* tin selenide (P21/m), uniaxial strain ∥ [100]: -3%, transverse dimensions constant: HSE06 hybrid DFT computed smallest direct gap 0.810 eV, direction-averaged hole mass mh (harmonic mean) 0.119 mₑ [experiment: unstrained SnSe (orthorhombic (GeS-type, Pnma)): smallest direct gap = 1.07 eV (single crystal, 20 K, photoreflectance); unstrained SnSe (orthorhombic, Pnma): hole mass = 0.15 m_e (density-of-states)]
* ordered Al0.625Ga0.375P0.5As0.5 (Cm): r2SCAN+D4 computed smallest direct gap 0.698 eV
* C10H14MgN4O8 (P-1), -1.5% biaxial strain parallel to (001): HSE06+D3 computed smallest direct gap 4.813 eV
* Pb2Sn2Se3Te (P4mm): B1WC computed smallest direct gap 0.900 eV